Calculated properties

- C12H12Cl4N2Ni (P-1), using the C12H12Cl4N2Pd cell parameters: r2SCAN+D3(BJ) calculated band gap 0.7 eV
- MoAs2 (molybdenum arsenide) (Cmc21), +1% equibiaxial strain in (001): SCAN density of states within about 0.2 eV of the Fermi level 0.172 states/eV per atom
- ScRhH6 (R-3m): DFT-HSE06 calculated smallest direct gap 1.367 eV
- LaO6PtSb (P-31m): DFT-r2SCAN energy of formation -2.0 eV per atom
- AsFSe (P63mc): DFT-HSE06 volume 21 Å³ per atom
- Ca2Ag (I4/mcm): PET-OMAD-S (machine-learned potential) energy of formation -0.2 eV per atom
- RuNi8 intermetallic (I4/mmm): DFT-r2SCAN net moment 0.8 μB per atom
- In4Al3Sb7 (indium aluminum antimonide) (R3m): DFT-r2SCAN volume 33 Å³ per atom
- TiCo intermetallic (Pm-3m): WC (remark: doubtful: the cell isn't fully relaxed) net moment 0.0 μB per atom
- MnTe2 (manganese telluride) (R-3m): rev-vdW-DF2 energy of formation -0.2 eV per atom [experimental value: MnTe2 (Pa-3): formation enthalpy = -125 kJ/mol (at 298 K, from electromotive forces at 300–450 K)]
- rock salt InN, -1.6% equibiaxial strain in (001): SevenNet-l3i5 (machine-learned potential) lowest optical phonon at the zone centre (negative if imaginary) 179.2 cm⁻¹
- Ba2GeHfO6 (P4/mmm): MS2 volume 13 Å³ per atom
- CrTe2 (chromium telluride) (Pnnm): DFT-r2SCAN (remark: not the ground state) density of states within about 0.2 eV of the Fermi level 0.556 states/eV per atom, largest spin moment on one atom 3.139 μB
- Ti3TaTl2C2 (P3m1): DFT-r2SCAN density of states within about 0.2 eV of the Fermi level 0.365 states/eV per atom, shear modulus (Hill average) 89.68 GPa, Young's modulus (Hill average) 222.0 GPa, elastic constant C11 265.4 GPa, elastic constant C12 56.43 GPa, elastic constant C13 95.72 GPa
- WNbPt2 intermetallic (Cmmm): BEEF-vdW density of states within about 0.2 eV of the Fermi level 0.787 states/eV per atom, mean Fermi velocity 4.005 10⁵ m/s, shear modulus (Hill average) 125.6 GPa, Young's modulus (Hill average) 323.0 GPa, Poisson's ratio (Hill average) 0.286, longitudinal speed of sound in a polycrystal 4.933 km/s
- ordered In0.5Ga0.5S (P3m1): MACE-MPA-0+D3(BJ) (machine-learned potential) lowest optical phonon at the zone centre (negative if imaginary) 22.99 cm⁻¹
- Zr8Pt4Zn3Hg (Immm), +1.5% biaxial strain in the (001) plane: DFT-r2SCAN longest distance from Pt to its first shell of neighbours 3.239 Å, strain normal to the (001) plane -1.833 %
- ordered Cs2Na0.5Li0.5BP2 (Cm): evGW0@r2SCAN onset of strong absorption (10 per μm) 3.550 eV, reflectance at 589 nm 14.76 %, refractive index at 589 nm 2.248, extinction coefficient at 589 nm 0.000, refractive index at 193 nm 1.748, extinction coefficient at 193 nm 1.207
- GeSn2Zn3O6 (P4mm), at 3 GPa: rev-vdW-DF2 volume 14 Å³ per atom
- Li4H16As3PC4O12 (P1): HSE06+D3 calculated smallest direct gap 6.647 eV
- C12H7NO3 (P-1), pressurized to 2 GPa: HISS calculated smallest direct gap 3.121 eV
- BaSrIrZn6 intermetallic (P3m1): DFT-r2SCAN (remark: without LO-TO splitting) top optical phonon 176 cm⁻¹
- β-Al2O5Ti, +1% uniaxial deformation along [001]: DFT-HSE06 calculated band gap 4.7 eV
- Hf2AlO5 (hafnium aluminum oxide) (Cmcm): MACE-MPA-0 (machine-learned potential) energy of formation -3.3 eV per atom